First-principles data

Task: estimate the HSE06@PBE result for a Cl-for-S substitution (Cl_S) (6-fold site) in monoclinic Cs1 S2 Sb1 (P21/c, #14) (12.5% Cl doping).
Answer: calculated gap between filled and empty levels 1.200 eV, net spin moment of the cell 1 μB and largest spin moment on one atom 0.249 μB

Task: estimate the PBEsol result for a tetragonal Hg2 Mg1(110) slab (I4/mmm, #139) (d_slab = 13.8 Å).
Answer: density of states within about 0.2 eV of the Fermi level 0.343 states/eV per atom

Task: estimate the PBEsol result for fcc Co.
Answer: density of states within about 0.4 eV of the Fermi level 1.146 states/eV per atom, spin polarisation near the Fermi level -66.49 % and largest spin moment on one atom 1.710 μB
In the lab, Co (cubic close-packed (fcc), nanocrystalline, Fm-3m) shows an ordered moment of 1.8 μB (film, 21.6 nm, for Co, 300 K, SQUID magnetometry).

Task: estimate the PET-OMat-S (machine-learned potential) result for a cubic Fe2 Mn1 Si1(110) slab (Fm-3m, #225) (d_slab = 5.8 Å).
Answer: surface energy 2.25 J/m²

Task: estimate the PBE result for a rhombohedral C1 N1 Nb1 Ta1(11-20) slab (R3m, #160) (d_slab = 6.3 Å).
Answer: surface energy 2.69 J/m²

Q: What does PBEsol give for NbCr2Ga (Ama2)?
A: The energy of formation is -0.05 eV per atom.

Q: What does r2SCAN give for a S-phase MgCuAl2(001) slab (d_slab = 14.2 Å)?
A: The density of states within about 0.2 eV of the Fermi level is 0.323 states/eV per atom.

Q: What does AM05 give for W substituting for Ta in VTaC2 (R-3m) (1 in 7) (remark: doubtful: it includes the strain energy of another functional's geometry)?
A: The substitution energy is 1.49 eV.